Simulation summary

Calculations on Al3NiAg2Mo2 in P4mm with EAM (force field) yield an average volume per atom of 16.4 Å³ per atom.
Calculations on Ga2Co2Ir2TiHf in P-4m2 (in the HfMnIr2Co2Ga2 lattice) with HSE06 hybrid DFT yield a theoretical energy band gap of 0.00 eV.
With r2SCAN+D3(BJ), we obtain for C4H8N2O3 in P21 (at a pressure of 1 GPa) an average volume per atom of 7.5 Å³ per atom. As measured, C4H8N2O3 (P21) at ambient pressure has a volume of 8.03 Å³/atom (90 K, diffraction).
Calculations on Mn3CrTa2 in R-3m (parallel spin alignment) with AM05 yield an electronic density of states near the Fermi level (within about 0.2 eV) of 1.315 states/eV per atom, a spin polarisation of the electronic states near the Fermi level of 10.81 % and a highest spin moment of any atom of 0.787 μB.
Calculations on AsS (arsenic monosulfide) in F-43m with PBEsol+D3 (remark: doubtful: it includes the strain energy of another functional's geometry) yield an energy difference ΔE with respect to the C2/c phase of 584.0 meV/atom.
With optPBE-vdW, we obtain for Ag3Ti3Hf3Hg2Mg in Cmm2 an electronic density of states near the Fermi level (within about 0.4 eV) of 0.671 states/eV per atom.
With rev-vdW-DF2, we obtain for SnSb2Te4 in R-3m (under uniaxial strain of +1.5% in the [1-100] direction) an elastic strain energy of 1.114 meV/atom and a uniaxial stress (tension positive) of 0.747 GPa.
With r2SCAN+D3(BJ), we obtain for C7H3F2As in P21/m a density ρ of 1.923 g cm⁻³, an average nearest-neighbor distance of 1.256 Å, a lattice parameter a of 3.867 Å, a b of 7.632 Å, a cell length c of 11.71 Å and a mean distance between the As site and its first-shell neighbors of 1.658 Å.
Calculations on CsBrI6 in R-3m with DFT (PBEsol) yield an average volume per atom of 46.0 Å³ per atom.
Calculations on NiTi3S6 in R-3 (under uniaxial strain of -1.5% in the [1-100] direction) with DFT (PBEsol) yield an electronic density of states near the Fermi level (within about 0.2 eV) of 0.360 states/eV per atom, an elastic strain energy of 2.000 meV/atom and a uniaxial stress (tension positive) of -2.479 GPa.
Calculations on NbTaZnBa3O9 in P3m1 (in the Sr3ZnTaNbO9 lattice) with HSE06 hybrid DFT yield a theoretical lowest direct band-gap energy E_dir of 4.944 eV.
Calculations on Ni3CoFe2Re4 in P4mm with HSE06 hybrid DFT yield a theoretical energy band gap of 0.00 eV.